{"compound": "PbS₃", "space_group": "P2₁/m", "system": "under 1.5 GPa pressure", "method": "r²SCAN+rVV10", "calculated energy band gap [eV]": 0.19}
{"compound": "HfZr4Se5Te5", "space_group": "P3m1", "method": "HSE06", "calculated energy band gap [eV]": 0.00}
{"compound": "Ta2WZrSe8", "space_group": "P-6m2", "method": "r²SCAN+rVV10", "calculated energy band gap [eV]": 0.00}
{"compound": "MnZn₄Se₄Te", "space_group": "I4̄", "method": "r2SCAN", "calculated energy band gap [eV]": 1.59}
{"compound": "β-InSe", "space_group": "P63/mmc", "system": "+1.2% shear strain between [1-100] and [11-20]", "experiment": "unstrained InSe (P63/mmc): band gap 1.27 eV (300 K, optical absorption)", "method": "GW (G0W0 from PBE)", "calculated energy band gap [eV]": 1.22}
{"compound": "GaSc3N3As", "space_group": "P3m1", "method": "TASK", "calculated energy band gap [eV]": 0.31}
{"compound": "Sn₄HfS₇Se₃", "space_group": "P3m1", "method": "GW (G0W0 from HSE06)", "calculated energy band gap [eV]": 1.65}
{"compound": "TeSO₄", "space_group": "C2/c", "system": "under 4 GPa pressure", "method": "HSE06+D3", "calculated energy band gap [eV]": 3.81}
{"compound": "PbV₂BaO₆", "space_group": "P4/mmm", "method": "PBEsol", "calculated energy band gap [eV]": 0.00}
{"compound": "As₂SSe₂", "space_group": "C2/m", "system": "under 2 GPa pressure", "experiment": "As2SSe2 (amorphous) at ambient pressure: optical gap 1.62 eV (298 K, glass; edge at 15% transmission, 0.178 cm thick (absorption about 8 cm-1), optical transmission)", "method": "MN12-SX", "calculated energy band gap [eV]": 1.28}
{"compound": "CdSiO₃", "space_group": "R3̄", "experiment": "CdSiO3 (P21/c): band gap 5.1 eV (powder, 10 K, synchrotron UV-VUV luminescence excitation edge)", "method": "HSE06", "calculated energy band gap [eV]": 4.15}
{"compound": "YbTlSe₂", "space_group": "P6₃/mmc", "system": "using the CsYbSe₂ cell parameters", "method": "LAK", "remark": "4f levels left out", "calculated energy band gap [eV]": 1.40}
{"compound": "ZrHf₅C₂P₂", "space_group": "Amm2", "system": "biaxial ε∥ = +3%, (100) plane", "method": "r2SCAN", "calculated energy band gap [eV]": 0.00}
{"compound": "NiGeF₄", "space_group": "C2/c", "system": "under 3 GPa pressure", "method": "HISS", "calculated energy band gap [eV]": 5.35}
{"compound": "antiperovskite SnCa₃O", "space_group": "Pm3̄m", "system": "under 2 GPa pressure", "method": "r²SCAN50", "calculated energy band gap [eV]": 2.37}
{"compound": "InSbH6", "space_group": "Fm-3m", "method": "HSE06", "calculated energy band gap [eV]": 0.00}
{"compound": "Hg₂CdMgSe₄", "space_group": "R3m", "method": "HLE17", "calculated energy band gap [eV]": 0.62}
{"compound": "Pb₅Se₂I₆", "space_group": "C2/m", "system": "using the Pb₅S₂I₆ cell parameters", "method": "HSE06", "calculated energy band gap [eV]": 2.19}
{"compound": "Pd₃SeS₅", "space_group": "R3", "system": "biaxial ε∥ = +2%, (0001) plane", "method": "HSE06+D3(BJ)", "calculated energy band gap [eV]": 0.00}
{"compound": "In₃Ni₂", "space_group": "P3̄m1", "system": "under uniaxial strain of +1.5% in the [112̄0] direction", "method": "HSE06", "calculated energy band gap [eV]": 0.00}
{"compound": "HgCdZn₂Se₄", "space_group": "I4̄2m", "method": "HSEsol", "calculated energy band gap [eV]": 1.30}
{"compound": "Pb₂SrBaSe₄", "space_group": "P2/m", "method": "HSE06", "calculated energy band gap [eV]": 2.14}
{"compound": "C₅H₅NTe₃", "space_group": "P1̄", "system": "under 4.5 GPa pressure", "method": "PBE0-1/3", "remark": "doubtful", "calculated energy band gap [eV]": 1.85}
{"compound": "Sc₄Sb₃Se", "space_group": "Cmmm", "method": "HSE06", "calculated energy band gap [eV]": 0.00}